First-principles data

When Fr2Zn3F8 [C2/m] is calculated with DFT-r2SCAN, the calculated least direct gap is 4.76 eV, the calculated band gap with spin-orbit coupling is 4.57 eV and the calculated least direct gap with spin-orbit coupling is 4.75 eV.

When Cs3IrBr7 [P4/mbm] is calculated with r²SCAN+rVV10, the calculated least direct gap is 0.24 eV.

We ran DFT-HSE06 on Ba3SeS2 [C2/c] and found that its calculated least direct gap is 3.12 eV and its calculated band gap with spin-orbit coupling is 2.88 eV.

We ran DFT-HSE06 on C6H13Cl2NO5 [P21] and found that its calculated least direct gap is 6.24 eV and its calculated band gap with spin-orbit coupling is 6.20 eV.

When KUSbO6 [Ima2] is calculated with DFT-HSE06, the calculated least direct gap is 3.40 eV, the calculated band gap with spin-orbit coupling is 3.22 eV and the calculated least direct gap with spin-orbit coupling is 3.22 eV.

We ran DFT-r2SCAN on LiErSe2 [R-3m] (remark: 4f levels left out) and found that its calculated least direct gap is 3.24 eV.

When Mg2PN3 [Cmc21] is calculated with DFT-HSE06, the calculated least direct gap is 5.79 eV and the calculated band gap with spin-orbit coupling is 5.07 eV. When it is measured, the band gap is 5.0 eV (powder, diffuse reflectance).

When CoSO4·H2O [C2/c] is calculated with DFT-HSE06, the calculated least direct gap is 4.90 eV.

We ran DFT-HSE06 on vanadomalayaite (CaVSiO5) and found that its calculated least direct gap is 2.42 eV.

We ran DFT-HSE06 on Rb3NiO3 [C2/m] and found that its calculated least direct gap is 2.93 eV.

We ran r²SCAN+rVV10 on C7H12Ag3N3O6S [P-1] and found that its calculated least direct gap is 3.03 eV.

When C4H4N8 [P21/c] is calculated with DFT-HSE06, the calculated least direct gap is 3.46 eV and the calculated band gap with spin-orbit coupling is 3.40 eV.

When RbK2PbCl5 [Immm] is calculated with DFT-HSE06, the calculated least direct gap is 4.07 eV, the calculated band gap with spin-orbit coupling is 3.27 eV and the calculated least direct gap with spin-orbit coupling is 3.35 eV.

We ran DFT-HSE06 on C6H8Br2HgN2 [P-1] and found that its calculated least direct gap is 3.86 eV, its calculated band gap with spin-orbit coupling is 3.78 eV and its calculated least direct gap with spin-orbit coupling is 3.83 eV.

When ScGeF7 [P21/m] is calculated with DFT-r2SCAN, the calculated least direct gap is 6.17 eV.

We ran DFT-HSE06 on Rb2CrCl2F4 [I4/mmm] and found that its calculated least direct gap is 2.65 eV.

We ran DFT-HSE06 on Rb3NdTb2Se6 [C2/m] (remark: 4f levels left out) and found that its calculated least direct gap is 3.14 eV.

When Na3Fe(PO4)2 [C2/c] is calculated with DFT-HSE06, the calculated least direct gap is 3.84 eV.

When KNa3Pa4O12 [Im-3] is calculated with DFT-HSE06, the calculated least direct gap is 5.21 eV, the calculated band gap with spin-orbit coupling is 4.38 eV and the calculated least direct gap with spin-orbit coupling is 4.52 eV.

We ran DFT-HSE06 on ZnMnCr2F8 [C2/m] and found that its calculated least direct gap is 3.34 eV.

When C3H7NO2 [P212121] is calculated with DFT-HSE06, the calculated least direct gap is 7.05 eV and the calculated band gap with spin-orbit coupling is 7.03 eV.

When barite-type CsClO4 is calculated with DFT-HSE06, the calculated least direct gap is 7.76 eV and the calculated band gap with spin-orbit coupling is 7.74 eV.

We ran DFT-HSE06 on C21H16ClNO [P-1] and found that its calculated least direct gap is 3.27 eV and its calculated band gap with spin-orbit coupling is 3.22 eV.

We ran DFT-HSE06 on FrTlF2 [C2/m] and found that its calculated least direct gap is 4.77 eV, its calculated band gap with spin-orbit coupling is 4.53 eV and its calculated least direct gap with spin-orbit coupling is 4.63 eV.

When Mn4GeS8 [F222] is calculated with DFT-HSE06, the calculated least direct gap is 1.11 eV.

When NaLi2NpS4 [I-4m2] is calculated with DFT-HSE06, the calculated least direct gap is 1.66 eV.

We ran GW (G₀W₀@r²SCAN) on MgHgO2 [R-3m] and found that its calculated least direct gap is 4.08 eV, its quasiparticle weight at valence top is 0.74, its quasiparticle weight at conduction bottom is 0.82, its calculated band gap with spin-orbit coupling is 3.45 eV and its calculated least direct gap with spin-orbit coupling is 4.00 eV.

When KAmS2 [R-3m] is calculated with DFT-HSE06, the calculated least direct gap is 2.14 eV.

We ran DFT-HSE06 on Cs2Ni3Se4 [Fmmm] and found that its calculated least direct gap is 2.31 eV and its calculated band gap with spin-orbit coupling is 1.95 eV.

When Li6AtBr5 [C2/m] is calculated with DFT-HSE06, the calculated least direct gap is 5.07 eV, the calculated band gap with spin-orbit coupling is 4.45 eV and the calculated least direct gap with spin-orbit coupling is 4.47 eV.

When AgAt [F-43m] is calculated with DFT-HSE06, the calculated least direct gap is 1.43 eV, the calculated band gap with spin-orbit coupling is 0.56 eV and the calculated least direct gap with spin-orbit coupling is 0.56 eV.

When Ni3TiSe2S2 [Cmm2] is calculated with DFT-HSE06, the calculated least direct gap is 1.36 eV.